{"formula": "LaMoO4F", "sg": "C2/m", "case": "P at the O position (PO) (site 1 of 3), 1 in 16", "xc": "DFT (r2SCAN)", "unit cell dimension a [Å]": 9.857, "cell length b [Å]": 7.617, "lattice constant c [Å]": 7.404, "average distance from the impurity site to its closest neighbour [Å]": 2.224, "volumetric strain based on volume per atom [%]": 2.827}
{"formula": "CsAu3S2", "sg": "P-3m1", "expt.": "a = 6.192 Å (single crystal, single-crystal diffraction)", "xc": "DFT (r2SCAN)", "unit cell dimension a [Å]": 6.312, "lattice constant c [Å]": 5.224}
{"formula": "SbAsTe3", "sg": "Pnma", "case": "Si at the As position (SiAs), 1 in 8", "xc": "r2SCAN+D3(BJ)", "unit cell dimension a [Å]": 10.17, "cell length b [Å]": 4.116, "lattice constant c [Å]": 14.94, "mean distance between the dopant and its 6 nearest neighbours [Å]": 2.800, "volumetric strain based on volume per atom [%]": -0.633}
{"formula": "In2PSb", "sg": "P1", "xc": "DFT (r2SCAN)", "unit cell dimension a [Å]": 4.403, "cell length b [Å]": 7.608, "lattice constant c [Å]": 7.636}
{"formula": "Li2CrCl4", "sg": "C2/c", "xc": "DFT (r2SCAN)", "remark": "not the ground state", "unit cell dimension a [Å]": 10.14, "cell length b [Å]": 10.14, "lattice constant c [Å]": 7.422}
{"formula": "Pt2GeSi", "sg": "Pmc21", "xc": "DFT (r2SCAN)", "unit cell dimension a [Å]": 3.649, "cell length b [Å]": 12.11, "lattice constant c [Å]": 5.708, "mass per unit volume [g cm⁻³]": 12.93, "nearest-neighbor distance averaged over all atoms [Å]": 2.443, "shortest interatomic distance d_min [Å]": 2.407}
{"formula": "AgCdInS3", "sg": "Cm", "xc": "hybrid DFT (HSE06)", "unit cell dimension a [Å]": 13.73, "cell length b [Å]": 4.104, "lattice constant c [Å]": 5.920, "mass per unit volume [g cm⁻³]": 4.757, "nearest-neighbor distance averaged over all atoms [Å]": 2.483, "angle β between the conventional lattice vectors a and c [deg]": 115.5}
{"formula": "CuCo2Sn2", "sg": "Pmma", "case": "Al at the Sn position (AlSn) (6-fold site), 12.5% Al", "xc": "DFT-PBEsol", "unit cell dimension a [Å]": 5.147, "cell length b [Å]": 4.026, "lattice constant c [Å]": 7.040, "mean distance between the dopant and its 6 nearest neighbours [Å]": 2.492, "volumetric strain based on volume per atom [%]": -1.876}
{"formula": "PbCd3Se2Te2", "sg": "Cm", "case": "P at the Se position (PSe) (4-fold site), 1 in 8", "xc": "DFT (r2SCAN)", "unit cell dimension a [Å]": 16.61, "cell length b [Å]": 4.482, "lattice constant c [Å]": 7.730, "mean distance between the dopant and its 4 nearest neighbours [Å]": 2.568, "volumetric strain based on volume per atom [%]": -0.017}
{"formula": "Nb3MoS7Se", "sg": "R3m", "xc": "r2SCAN+rVV10", "unit cell dimension a [Å]": 3.317, "lattice constant c [Å]": 73.35}
{"formula": "InSb", "case": "Gd at the In position (GdIn), 1 in 16", "xc": "DFT-PBEsol", "unit cell dimension a [Å]": 6.555, "mean distance between the dopant and its 4 nearest neighbours [Å]": 2.982, "volumetric strain based on volume per atom [%]": 1.411}
{"formula": "Pt3Pd3GeSi2", "sg": "P3", "xc": "DFT (r2SCAN)", "unit cell dimension a [Å]": 6.487, "lattice constant c [Å]": 3.625}
{"formula": "Pt2Sn", "sg": "I4/mmm", "xc": "DFT (r2SCAN)", "unit cell dimension a [Å]": 3.957, "lattice constant c [Å]": 7.386}
{"formula": "Y2PdGa7", "sg": "P4mm", "xc": "DFT-PBEsol", "unit cell dimension a [Å]": 4.146, "lattice constant c [Å]": 10.74}
{"formula": "SrBi2Al2O7", "sg": "R32", "xc": "DFT (r2SCAN)", "unit cell dimension a [Å]": 5.433, "lattice constant c [Å]": 23.37}
{"formula": "NbFe3", "sg": "Pm-3m", "xc": "DFT-PBEsol", "unit cell dimension a [Å]": 3.621, "mass per unit volume [g cm⁻³]": 9.112, "nearest-neighbor distance averaged over all atoms [Å]": 2.560, "Nb–neighbour distance averaged over the 12 closest atoms [Å]": 2.560}
{"formula": "Ba2LaNbO6", "sg": "C2/m", "case": "Nd at the La position (NdLa), 1 in 4", "xc": "DFT-PBEsol", "unit cell dimension a [Å]": 10.41, "cell length b [Å]": 6.027, "lattice constant c [Å]": 6.112, "mean distance between the dopant and its 6 nearest neighbours [Å]": 2.319, "volumetric strain based on volume per atom [%]": -0.796}
{"formula": "Ta2Co", "sg": "I4/mcm", "expt.": "a = 6.116, c = 4.969 Å (diffraction)", "xc": "DFT (r2SCAN)", "unit cell dimension a [Å]": 6.080, "lattice constant c [Å]": 4.965}
{"formula": "Sn3Si5", "sg": "P-4m2", "case": "Al substituting for Sn (site 2 of 2), 1 in 12", "xc": "DFT (r2SCAN)", "unit cell dimension a [Å]": 4.118, "lattice constant c [Å]": 11.80, "mean distance between the dopant and its 4 nearest neighbours [Å]": 2.457, "volumetric strain based on volume per atom [%]": -1.097}
{"formula": "Pb7S3Se4", "sg": "C2/m", "case": "I at the S position (IS) (site 2 of 2), 1 in 9", "xc": "DFT (r2SCAN)", "unit cell dimension a [Å]": 7.545, "cell length b [Å]": 4.327, "lattice constant c [Å]": 24.87, "mean distance between the dopant and its 6 nearest neighbours [Å]": 3.322, "volumetric strain based on volume per atom [%]": 2.130}
{"formula": "MnAu5Al", "sg": "P4/mmm", "case": "Zn substituting for Mn, 1 in 4", "xc": "DFT (r2SCAN)", "unit cell dimension a [Å]": 4.196, "lattice constant c [Å]": 6.994, "mean distance between the dopant and its 12 nearest neighbours [Å]": 2.905, "volumetric strain based on volume per atom [%]": -0.341}
{"formula": "Sc6MoAs2", "sg": "P-62m", "case": "Lu substituting for Sc (12-fold site), 1 in 18", "xc": "DFT (r2SCAN)", "unit cell dimension a [Å]": 7.334, "lattice constant c [Å]": 4.029, "mean distance between the dopant and its 12 nearest neighbours [Å]": 3.109, "volumetric strain based on volume per atom [%]": 0.905}
{"formula": "Ni2AgSb4", "sg": "C2/m", "xc": "DFT-PBEsol", "unit cell dimension a [Å]": 7.029, "cell length b [Å]": 4.051, "lattice constant c [Å]": 10.56, "mass per unit volume [g cm⁻³]": 8.062, "nearest-neighbor distance averaged over all atoms [Å]": 2.602, "Ni–neighbour distance averaged over the 8 closest atoms [Å]": 2.741}
{"formula": "YZrBi", "sg": "I4/mmm", "case": "Sn at the Bi position (SnBi), 1 in 10", "xc": "DFT (r2SCAN)", "unit cell dimension a [Å]": 4.333, "lattice constant c [Å]": 16.95, "mean distance between the dopant and its 9 nearest neighbours [Å]": 3.107, "volumetric strain based on volume per atom [%]": -0.187}